{"compound": "ordered GeS0.25Se0.75", "space_group": "P21/m, monoclinic", "method": "rVV10", "theoretical widest band gap in the vicinity of the Fermi level [eV]": 0.941, "theoretical occupied-unoccupied gap [eV]": 0.941, "observed": "GeS0.25Se0.75 (alloy, Pnma): band gap = 1.27 eV (nanostructure, diffuse reflectance)"}
{"compound": "TiNb2Mo3", "space_group": "Amm2, orthorhombic", "system": "(010) face, 9.1 Å film", "method": "PBEsol", "near-Fermi-level density of states (DOS, window half-width ≈ 0.2 eV) [states/eV per atom]": 1.044}
{"compound": "V3W", "space_group": "Fm-3m, cubic", "system": "(110) face, 4.3 Å film", "method": "LDA+SOC", "WF [eV]": 4.92}
{"compound": "Ti2Pt2InBi", "space_group": "Fdd2, orthorhombic", "system": "Au_Pt, 1 in 8", "method": "r²SCAN0", "remark": "doubtful", "theoretical widest band gap in the vicinity of the Fermi level [eV]": 1.411}
{"compound": "TiSn2S2Te3Se", "space_group": "Cm, monoclinic", "method": "r²SCAN+D3(BJ)", "average volume per atom [Å^3/atom]": 27.2}
{"compound": "CuGaTe2", "space_group": "P3m1", "method": "PET-OMat-S (machine-learned potential)", "bulk modulus K [GPa]": 45, "observed": "CuGaTe2 (chalcopyrite, I-42d): bulk modulus = 44 GPa"}
{"compound": "BaMnIrAs2", "space_group": "I-4m2, tetragonal", "system": "neutral V_Ba, 25-atom cell", "method": "r2SCAN", "remark": "not the ground state", "average outward breathing displacement of the defect's nearest neighbours [angstrom]": 0.021, "displacement d_max of the most displaced host atom [angstrom]": 0.197}
{"compound": "Hf3MoFe8", "space_group": "Cm, monoclinic", "system": "neutral V_Hf (next to 12 Fe, 1 Hf and 3 Mo), 36-atom cell", "method": "PBEsol", "average outward breathing displacement of the defect's nearest neighbours [angstrom]": -0.074, "displacement d_max of the most displaced host atom [angstrom]": 0.265}
{"compound": "niobium", "system": "Ba_Nb, 12.5% Ba", "method": "PBEsol+DMFT", "largest lasting magnetic moment of any d shell in the paramagnetic regime [μB]": 0.196, "largest instantaneous d-shell moment m_inst [μB]": 1.782}
{"compound": "Co2Hf3Ge4", "space_group": "C2/m, monoclinic", "method": "PBEsol", "remark": "without LO-TO splitting", "highest phonon wavenumber at q = 0 (without LO–TO splitting) [cm-1]": 318}
{"compound": "V2CoNi2Si4", "space_group": "P3m1", "system": "neutral Ni vacancy (next to 7 Si and 1 V), 36-atom cell", "method": "mBEEF", "remark": "doubtful: the cells may be in different spin or electronic states, so their differences needn't come from the stated change", "spin polarization ratio near the Fermi energy [%]": 17.52, "total spin moment per cell [μB]": 7.321, "largest on-site spin moment [μB]": 1.894}
{"compound": "ScZn2", "space_group": "P-62m", "system": "Mg substituting for Sc, 1 in 9", "method": "PBEsol", "substitution energy E_sub [eV]": 0.85}
{"compound": "TiMoSe4", "space_group": "Cm, monoclinic", "system": "2D form, 2 layers", "method": "vdW-DF3-opt2", "WF [eV]": 5.88}
{"compound": "WSi2C3", "system": "thin film exposing the (010) face, about 14 Å thick (on the ordered crystal's own axes), with Ge for the outermost C", "method": "HSE06", "theoretical energy gap [eV]": 0.00}
{"compound": "KScSe2", "space_group": "R3m, rhombohedral", "method": "PBEsol", "average volume per atom [Å^3/atom]": 25.4}
{"compound": "Au4Si", "space_group": "C2221", "method": "PBEsol", "near-Fermi-level density of states (DOS, window half-width ≈ 0.4 eV) [states/eV per atom]": 0.158}
{"compound": "MgSe", "space_group": "I-43m", "method": "PET-MAD-S 1.6 (machine-learned potential)", "bulk modulus K [GPa]": 35, "observed": "MgSe (Fm-3m): bulk modulus = 62.8 GPa (powder, energy-dispersive X-ray diffraction under pressure)"}
{"compound": "diindium pentatelluride(I)", "system": "Si_In (site 2 of 2), 12.5% Si", "method": "HSE06+D3(BJ)", "theoretical widest band gap in the vicinity of the Fermi level [eV]": 0.868, "theoretical occupied-unoccupied gap [eV]": 0.000}
{"compound": "Ag2ZnSiO4", "space_group": "Pc, monoclinic", "system": "Cu_Zn, 1 in 4", "method": "HSE06", "theoretical widest band gap in the vicinity of the Fermi level [eV]": 2.113, "theoretical occupied-unoccupied gap [eV]": 2.113, "total spin moment per cell [μB]": 1, "largest on-site spin moment [μB]": 0.767}
{"compound": "TaZn2Ga4", "space_group": "I4/mmm, tetragonal", "system": "neutral Ga_i, 28-atom cell", "method": "r2SCAN", "displacement d_max of the most displaced host atom [angstrom]": 0.123}
{"compound": "CaSb", "space_group": "P63/mmc", "method": "r²SCAN+D4", "remark": "doubtful", "index of refraction at 589 nm": 2.244, "extinction coefficient k at 589 nm": 0.774}
{"compound": "V3Al", "space_group": "Pm-3n, cubic", "system": "Mn_Al, 1 in 8", "method": "PBEsol", "near-Fermi-level density of states (DOS, window half-width ≈ 0.4 eV) [states/eV per atom]": 1.336, "total spin moment per cell [μB]": 0.000, "largest on-site spin moment [μB]": 0.000}
{"compound": "Ru5Rh", "space_group": "P-6m2, hexagonal", "system": "neutral V_Ru (site 1 of 3), 54-atom cell", "method": "r2SCAN", "average outward breathing displacement of the defect's nearest neighbours [angstrom]": -0.005, "displacement d_max of the most displaced host atom [angstrom]": 0.036}
{"compound": "AlNbCN", "space_group": "P3m1", "system": "(11-20) surface, 6.4 Å film", "method": "r2SCAN", "electron affinity [eV]": 3.54}